crystal & symmetry & method & remark & highest optical phonon frequency at Γ [cm⁻¹] & expt. \\
\hline
bromine nitrate (NO$_{3}$Br) & P2$_{1}$2$_{1}$2$_{1}$, no. 19 & r2SCAN+rVV10 & without LO-TO splitting & 1601 & - \\
Cs$_{3}$(B$_{12}$H$_{12}$)Cl & R-3m, no. 166 & r2SCAN & without LO-TO splitting & 2606 & - \\
strontium zinc oxide (SrZnO$_{2}$) & I-42d, no. 122 & r2SCAN & has imaginary modes; without LO-TO splitting & 552 & - \\
CrHfTiO6 & P42nm & r2SCAN+U & has imaginary modes; without LO-TO splitting & 810 & - \\
Sc$_{2}$CrVO$_{6}$ & R3, no. 146 & r2SCAN+U & without LO-TO splitting & 663 & - \\
HgGa$_{2}$Se$_{2}$ & R-3m, no. 166 & r2SCAN+rVV10 & without LO-TO splitting & 311 & - \\
cesium iodate (CsIO$_{3}$) & R3m, no. 160 & r2SCAN & without LO-TO splitting & 767 & - \\
CaBi(BO$_{3}$)$_{2}$ & R-3, no. 148 & r2SCAN & without LO-TO splitting & 1206 & - \\
KNaWO$_{2}$F$_{4}$ & P4/nmm, no. 129 & r2SCAN & has imaginary modes; without LO-TO splitting & 943 & KNaWO2F4 (alloy, P4/nmm): highest zone-centre phonon 991 cm⁻¹ (ATR infrared spectroscopy) \\
SrCoP2O7 & P21/c & r2SCAN+U & without LO-TO splitting & 1169 & - \\
CuMnP2S6 & C2 & r2SCAN+rVV10 & without LO-TO splitting & 590 & - \\
BaUSi2O8 & Cmcm & r2SCAN & has imaginary modes; without LO-TO splitting & 1208 & - \\
pyrochlore gadolinium iridate & - & r2SCAN & without LO-TO splitting & 654 & - \\
Cu$_{4}$HfSe$_{4}$ & I-42m, no. 121 & r2SCAN & without LO-TO splitting & 265 & - \\
ZnSc2Se4 & Fd-3m & r2SCAN & without LO-TO splitting & 308 & - \\
La$_{6}$BO$_{6}$N$_{3}$ & Cmcm, no. 63 & r2SCAN & has imaginary modes; without LO-TO splitting & 1114 & - \\
C$_{5}$H$_{3}$N$_{3}$ & P2$_{1}$2$_{1}$2$_{1}$, no. 19 & r2SCAN+rVV10 & without LO-TO splitting & 3231 & - \\
Sr$_{2}$Cr$_{2}$OSe$_{2}$F$_{2}$ & I4/mmm, no. 139 & r2SCAN & has imaginary modes; without LO-TO splitting & 464 & - \\
Y3NTe3 & P21/c & r2SCAN+rVV10 & without LO-TO splitting & 564 & - \\
CrUSe$_{3}$ & Pnma, no. 62 & r2SCAN & without LO-TO splitting & 243 & - \\
laurionite-type barium hydroxide iodide & - & r2SCAN+rVV10 & without LO-TO splitting & 3761 & - \\
CaZnAsF & P4/nmm, no. 129 & r2SCAN & without LO-TO splitting & 314 & - \\
NASICON-type sodium titanium phosphate & - & r2SCAN & without LO-TO splitting & 1217 & - \\
KSb$_{2}$ & C2/m, no. 12 & r2SCAN+rVV10 & without LO-TO splitting & 170 & - \\
BaMgAsF & P4/nmm, no. 129 & r2SCAN & without LO-TO splitting & 321 & - \\
Hg$_{3}$BeTe$_{4}$ & I-42m, no. 121 & r2SCAN+rVV10 & without LO-TO splitting & 423 & - \\
MgZnTe2 & Cm & r2SCAN+rVV10 & without LO-TO splitting & 280 & - \\
LaNiIn & P-62m, no. 189 & r2SCAN & without LO-TO splitting & 179 & - \\
Ca5Ge3O11 & P-1 & r2SCAN & without LO-TO splitting & 822 & - \\
double perovskite Sr$_{2}$NdTaO$_{6}$ & - & r2SCAN & without LO-TO splitting & 780 & - \\
BaSO3 & Pm & r2SCAN & without LO-TO splitting & 961 & - \\
MnPO3F·2H2O & P-1 & r2SCAN+U+rVV10 & without LO-TO splitting & 3651 & - \\